Computed values

DFT (PBE) run on CeCuGe (P63/mmc, #194) finished: formation energy per atom = -0.58 eV/atom
r2SCAN meta-GGA run on EuAl2H8 (C2/m, #12) finished: formation energy per atom = -0.22 eV/atom
r2SCAN+rVV10 run on Ba2Pt (P-3m1, #164) finished: formation energy per atom = -0.67 eV/atom
DFT (PBE) run on NaMnCr2O6 (C2/c) finished: formation energy per atom = -1.81 eV/atom
r2SCAN+rVV10 run on BaGa2As2 (P21/c, #14) finished: formation energy per atom = -0.81 eV/atom
r2SCAN meta-GGA run on Co2RhPt2 (I4/mmm) finished: formation energy per atom = -0.07 eV/atom
r2SCAN meta-GGA run on Mn3Co3B2C (P-62m) finished: formation energy per atom = -0.21 eV/atom
r2SCAN+U run on K5Co2F12 (P-1, #2) finished: formation energy per atom = -2.62 eV/atom
r2SCAN+D4 run on P2SeS (Cc) finished: formation energy per atom = -0.10 eV/atom
r2SCAN meta-GGA run on K2Fe2O3Se (C2) finished: formation energy per atom = -1.56 eV/atom
HSEsol run on K2S2 (P63/mmc) finished: formation energy per atom = -1.03 eV/atom; vs experiment: K2S2 (P-62m): formation enthalpy = -432 kJ/mol (powder, 298.15 K, National Bureau of Standards selected value from evaluated thermochemical measurements)
r2SCAN meta-GGA run on K3LiBe7F18 (P-1, #2) finished: formation energy per atom = -3.38 eV/atom